{"compound": "LaNbO4", "space_group": "I41/a", "method": "HSE06", "calculated lowest direct bandgap [eV]": 5.948, "experimental value": "LaNbO4 (monoclinic fergusonite, C2/c): band gap = 4.35 eV (powder, UV-vis diffuse reflectance)"}
{"compound": "BaMg2Au2", "space_group": "I4/mmm", "system": "+0.75% uniaxial strain along [001]", "method": "v2-sregTM", "electronic density of states near the Fermi level (within about 0.2 eV) [states/eV per atom]": 0.463}